We ran DFT-LDA on L10-ordered FePt (-1% (001) biaxial strain) and found that its out-of-plane strain normal to (001) is 1.003 %.
We ran HSE on monoclinic copper chromium oxide CuCrO2 (C2/m) (+0.5% (001) biaxial strain) and found that its maximum spin magnetic moment on a single atom is 2.877 μB. In the lab, unstrained CuCrO2 (R-3m) shows an ordered moment of 2.8 μB (single crystal, for Cr, 5 K, neutron diffraction).
We ran PET-MAD-S 1.6 (machine-learned potential) on cubic yttrium gold antimonide Y3Au3Sb4 (I-43d) (biaxially strained by +2.4% in the (001) plane, cell otherwise fixed) and found that its energy difference ΔE with respect to the unstrained lattice is 15.09 meV atom⁻¹ and its mean in-plane normal stress in the tension-positive convention is 3.904 GPa.
We ran r²SCAN on trigonal Ge5SiSn2 (P3m1) and found that its volume is 25.4 Å³/atom.
When trigonal titanium tungsten aluminum carbide Ti2W2AlC3 (P3m1) (+2% [0001] uniaxial strain) is calculated with r²SCAN, the volume is 12.1 Å³/atom.
We ran GGA-PBEsol on tetragonal zirconium hafnium oxide ZrHfO4 (I-4m2) (+3% (001) biaxial strain) and found that its volume is 14.3 Å³/atom.
We ran DFT-LDA on cubic intermetallic InW3 (Fm-3m) (remark: doubtful: it includes the strain energy of another functional's geometry) and found that its enthalpy of formation is 0.58 eV/atom.
We ran GGA-PBE on orthorhombic Br3Cl3Ru2 (Amm2) (+1.6% (001) biaxial strain) and found that its DOS within ~0.2 eV of E_F is 0.820 states/eV per atom.